{"formula": "WCo2Si", "sg": "Fm-3m, #225", "xc": "r2SCAN meta-GGA", "calculated E_g [eV]": 0.0}
{"formula": "Bi8Te9", "sg": "R-3m", "case": "+2.25% biaxial strain in the (0001) plane", "xc": "PET-MAD-S 1.6+D3(BJ) (machine-learned potential)", "cell volume per atom [Å³ per atom]": 35, "experiment": "unstrained Bi8Te9 (R-3m): volume = 34.02 Å³/atom (diffraction)"}
{"formula": "LuAP", "sg": "P63/mmc, #194", "xc": "r2SCAN meta-GGA", "calculated direct band gap [eV]": 4.578}
{"formula": "Ta2NbPO10", "sg": "Pmm2, #25", "xc": "PET-OMat-S+D3(BJ) (machine-learned potential)", "lowest optical-branch frequency at the BZ center (negative for an imaginary mode) [cm⁻¹]": -544.2}